First-principles data

ScIn$_{3}$S$_{6}$ [R32, no. 155], R32 order with 38% unlike pairs; TM (remark: doubtful: it includes the strain energy of another functional's geometry); energy relative to the R3 order: -0.364 meV/atom
ScZrP$_{2}$ [P4/mmm, no. 123]; MS-B86bl (remark: doubtful: it includes the strain energy of another functional's geometry); energy relative to the R-3m order: 0.200 meV/atom
BiF3 [P63/mmc]; TASK; calculated band gap: 6.96 eV
Ti$_{7}$Cr$_{6}$ [R$\bar{3}$m, no. 166]; SevenNet-l3i5 (machine-learned potential); shear modulus (Hill average): 32.99 GPa; Young's modulus (Hill average): 92.77 GPa; elastic constant C11: 241.0 GPa; elastic constant C12: 168.0 GPa; elastic constant C13: 124.2 GPa; elastic constant C33: 194.6 GPa
Zr4SnC2Sb [P-6m2]; PET-OMat-S (machine-learned potential); elastic constant C44: 83.92 GPa; Poisson's ratio (Hill average): 0.269; longitudinal speed of sound in a polycrystal: 5.525 km/s; transverse speed of sound in a polycrystal: 3.105 km/s; elastic Debye temperature: 391.5 K
FeCo$_{3}$B$_{4}$ [Pm, no. 6], -2.25% uniaxial strain along [010]; PBEsol; volume: 7.5 Å³ per atom
WMo$_{3}$TiC$_{5}$ [Amm2, no. 38]; PBEsol; volume: 10.3 Å³ per atom
Ir$_{4}$Ag$_{3}$ [I4/mmm, no. 139]; SevenNet-l3i5 (machine-learned potential); formation energy: 0.14 eV per atom
Rh$_{4}$NiCu$_{5}$ [P3m1, no. 156], -1% biaxial strain in the (0001) plane; PET-OMat-S (machine-learned potential); volume: 12.7 Å³ per atom
Sr$_{2}$LaNbO$_{6}$ [C2/m, no. 12]; PBEsol; formation energy: -3.08 eV per atom
rosiaite-type lead metaantimonate, -3% biaxial strain in the (0001) plane; r²SCAN; strain normal to the (0001) plane: 3.538 %
Pb2SeS [P4/mmm], +1.5% biaxial strain in the (001) plane, other dimensions held; MACE-MPA-0 (machine-learned potential); energy relative to the unstrained cell: 4.557 meV/atom; mean in-plane stress, positive in tension: 1.617 GPa
Pt5Al6 [Immm], on the lattice of Ni5Al6; SCAN (remark: doubtful: the average over energy may be far from the value at the Fermi level itself, and can even change the other way); density of states within about 0.4 eV of the Fermi level: 0.289 states/eV per atom
SrCo$_{2}$Mn$_{2}$O$_{8}$ [R$\bar{3}$, no. 148]; PBE+U; largest spin moment on one atom: 2.650 μB
Co$_{2}$PdFe$_{9}$ [P4/mmm, no. 123]; PBEsol; lattice constant a: 4.005 Å; lattice constant c: 8.569 Å; density: 8.783 g/cm³; mean distance to the nearest neighbour: 2.441 Å
BaAl$_{2}$HfO$_{6}$ [I$\bar{4}$2m, no. 121]; r²SCAN; hole mass (harmonic mean over directions): 1.023 m_e
C4H6O2 [Fdd2]; HSE06+D3; calculated smallest direct gap: 6.426 eV
zinc hexafluorotitanate (ZnTiF$_{6}$) [R$\bar{3}$, no. 148]; r²SCAN; volume: 12.7 Å³ per atom
body-centered tetragonal indium, +2% uniaxial strain along [001]; TM; volume: 25.2 Å³ per atom; vs experimental value: unstrained In (I4/mmm): volume = 25.49 Å³/atom (diffraction)
Pd$_{5}$Sn [C2/m, no. 12]; MACE-MPA-0 (machine-learned potential); bulk modulus: 151 GPa
C$_{8}$H$_{6}$O$_{4}$ [P$\bar{1}$, no. 2]; PBEsol0; calculated band gap: 4.32 eV
Cu3AsS3Se [Ama2]; SCAN; density of states within about 0.4 eV of the Fermi level: 0.233 states/eV per atom
zinc-blende indium phosphide, +2.25% shear strain between [001] and [110]; PBEsol+D3; electron effective mass: 0.05 electron masses; vs experimental value: unstrained InP (zincblende, F-43m): electron mass = 0.077 m_e (300 K)
NiBr$_{3}$ [R$\bar{3}$c, no. 167]; vdW-DF2; density of states within about 0.2 eV of the Fermi level: 1.180 states/eV per atom